Calculated properties

compound & symmetry & case & functional & remark & result & measured \\
\hline
GeSiC2 & No. 187 & +1% uniaxial strain parallel to [0001] & PET-OMAD-S+D3(BJ) (machine-learned potential) & - & average volume per atom 14.2 Å³ per atom & - \\
InGaTe2 & - & 2D sheet & r2SCAN & - & conduction band minimum below the vacuum level 3.82 eV & - \\
γ-Ca2SiO4 & - & (100)-plane biaxial strain: +1% & rigid-ion Morse (force field) & - & average volume per atom 14.0 Å³ per atom & unstrained Ca2SiO4 (Pnma): volume = 13.81 Å³/atom (diffraction) \\
Li2GaAlO4 & No. 12 & - & PBE & - & minimum distance from O to its nearest neighbors 1.939 Å; largest O–ligand distance in the first coordination shell 2.207 Å & - \\
LuLaTe6 & No. 38 & -1.2% uniaxial strain parallel to [100] & PBE+D3(BJ) & - & mean density of states in a window of roughly ±0.2 eV centred on EF 0.243 states/eV per atom; E_strained − E_unstrained 0.477 meV/atom; uniaxial stress σ (positive in tension) -0.569 GPa & - \\
In3PAs2 & No. 119 & - & GFN1-xTB (tight binding) & without LO-TO splitting & highest Γ-point phonon frequency 331 cm⁻¹ & - \\
In8P7As & No. 42 & +2% (001) biaxial strain, out-of-plane dimension fixed & GFN1-xTB (tight binding) & - & E_strained − E_unstrained 8.997 meV/atom; average in-plane stress (tensile positive) 2.570 GPa & - \\
LiBi6Se8 & No. 148 & in the LiMo6Se8 lattice & vdW-DF-cx & - & mean density of states in a window of roughly ±0.4 eV centred on EF 0.392 states/eV per atom & - \\